crystal & symmetry & case & functional & remark & result & lab value \\
\hline
tetragonal Nb₂MoO₆ & P4₂/mnm & - & LAK & - & DOS near E_F (about ±0.4 eV) 0.372 states/eV per atom & - \\
hexagonal SiGe & P-6m2 & under biaxial strain of -0.8% in the (0001) plane & PBE0 & - & calculated lowest direct band-gap energy E_dir 1.988 eV & - \\
orthorhombic Cd₄HgTe₅ & Imm2 & - & PBEsol & - & calculated VBM–CBM gap 0.31 eV & Cd4HgTe5 (alloy, F-43m): band gap 1.05 eV (300 K, optical transmission) \\
tetragonal Ti₂ZnN₂ & P4mm & at 10 GPa & PBE & - & DOS near E_F (about ±0.2 eV) 0.473 states/eV per atom & - \\
orthorhombic ZrGeSi₂O₈ & Imm2 & - & r²SCAN & - & density ρ 5.074 g/cc; mean nearest-neighbour distance 1.804 Å; unit-cell parameter a 6.121 Å; lattice parameter b 6.402 Å; c 5.814 Å; mean Zr-site bond distance (CN = 6) 2.042 Å & - \\
monoclinic disodium hydrogen phosphate (Na₂HPO₄) & P2₁ & [010] axis strained uniaxially by +1% & r²SCAN & - & unit-cell parameter a 5.348 Å; lattice parameter b 6.883 Å; c 5.421 Å; density ρ 2.630 g/cc; mean nearest-neighbour distance 1.590 Å; shortest center-to-vertex distance in the Na coordination polyhedron 2.275 Å & unstrained Na2HPO4 (nahpoite, P21/m): density 2.58 g/cm³ (X-ray density from cell) \\
trigonal CdSnPbBr₆ & P312 & at 8 GPa & PBEsol & - & unit-cell parameter a 6.740 Å; c 6.223 Å; density ρ 6.225 g/cc; mean nearest-neighbour distance 2.687 Å; mean Cd-site bond distance (CN = 6) 2.640 Å & - \\
CuPt-ordered InGaP₂ & - & under biaxial strain of -3.6% in the (10-10) plane & RPBE & - & calculated VBM–CBM gap 0.64 eV & unstrained InGaP2 (CuPt-ordered, R3m): band gap 1.8 eV (298 K, approximate, spontaneously ordered sample) \\
NiSi & Fm-3m & - & LDA & doubtful: it includes the strain energy of another functional's geometry & total energy with respect to the P213 structure 493.8 meV atom⁻¹ & - \\
rhombohedral CuZn & R-3m & under biaxial strain of +1.5% in the (0001) plane & PW91 & - & DOS near E_F (about ±0.2 eV) 0.272 states/eV per atom & - \\
wurtzite cadmium selenide & - & - & MACE-MPA-0 (machine-learned potential) & - & lowest zone-centre optic mode frequency (negative when imaginary) 34.81 1/cm & - \\
CrSi2 & P6422 & - & LDA & - & average volume per atom 11.4 Å³/atom & volume 12.02 Å³/atom (diffraction) \\
In2AsF & P4/nmm & - & SevenNet-l3i5 (machine-learned potential) & without LO-TO splitting & ω_max(Γ) 189 1/cm & - \\
cubic potassium fluoride (KF) & Fm-3m & - & r²SCAN & - & melting point 1046 K & melting point 856 °C, or 1129 K \\
CuAu-ordered Ga2PAs & P-4m2 & - & HSE06 & - & calculated VBM–CBM gap 1.70 eV & GaP0.5As0.5 (alloy, F-43m): band gap 2.05 eV \\
tetragonal MgSn₂ZnO₄ & P4mm & - & PBE+D3(BJ) & - & hole effective mass (harmonic mean over directions) 0.685 m_e & - \\
alpha-quartz silica & P3₁21 & - & PBEsol+D3 & - & total energy with respect to the P41212 structure -22.05 meV atom⁻¹ & - \\
rocksalt hafnium carbide & Fm-3m & under biaxial strain of +0.5% in the (110) plane & optB88-vdW & - & average volume per atom 12.7 Å³/atom & - \\
orthorhombic ScTaB₄ & Pmmm & - & MACE-MPA-0 (machine-learned potential) & - & Hill shear modulus 214.2 GPa; E_VRH 503.5 GPa & - \\
monoclinic In₂Ga₃Al₃N₈ & Pm & - & LDA & - & hole effective mass (harmonic mean over directions) 0.546 m_e & - \\
Sc2V3Si3 & Amm2 & - & PBE & - & largest on-site spin moment 0.300 Bohr magnetons & - \\
tetragonal Ca₂SnPbO₆ & P4/mmm & - & PBEsol & doubtful & DOS near E_F (about ±0.2 eV) 0.016 states/eV per atom & - \\
In3GaAs2Sb2 & R3m & +0.5% uniaxial strain along [11-20] & PBE & - & c 43.73 Å; density ρ 5.322 g/cc; mean nearest-neighbour distance 2.690 Å; shortest center-to-vertex distance in the Ga coordination polyhedron 2.686 Å; largest Ga–ligand distance in the first coordination shell 2.723 Å; mean strain normal to the load axis -0.147 % & - \\
monoclinic RuSTe & Cm & under biaxial strain of +2% in the (001) plane & PBEsol & - & average volume per atom 20.1 Å³/atom & - \\
orthorhombic Mo₃VS₂Te₆ & Pmm2 & +3% equibiaxial strain in (010), other strain components zero & rev-vdW-DF2 & - & DOS near E_F (about ±0.4 eV) 0.388 states/eV per atom; direction-averaged in-plane stress σ_ip (positive for tension) 4.324 GPa & - \\
trigonal NbWMoC₃ & P3m1 & - & PBE & - & average volume per atom 10.8 Å³/atom & - \\
cubic cesium lead iodide (CsPbI₃) & Pm-3m & in the CsPbBr₃ lattice & PBE & - & CBM effective mass 0.11 m_e & - \\
tetragonal Ta₂Co & I4/mcm & - & revTPSS & doubtful: it includes the strain energy of another functional's geometry & E_f -0.24 eV atom⁻¹ & - \\
monoclinic CuPO₂H₂ & C2/m & - & MACE-MPA-0+D3(BJ) (machine-learned potential) & without LO-TO splitting & ω_max(Γ) 2301 1/cm & - \\
tetragonal zirconium germanate (ZrGeO₄) & I-4m2 & - & PET-OMAD-S (machine-learned potential) & - & lowest zone-centre optic mode frequency (negative when imaginary) 151.8 1/cm & - \\
trigonal InGa₃P₄ & P3m1 & - & HSE06@PBE & - & calculated lowest direct band-gap energy E_dir 1.639 eV & - \\
RhPt & R-3m & - & PBE & - & average volume per atom 14.8 Å³/atom & - \\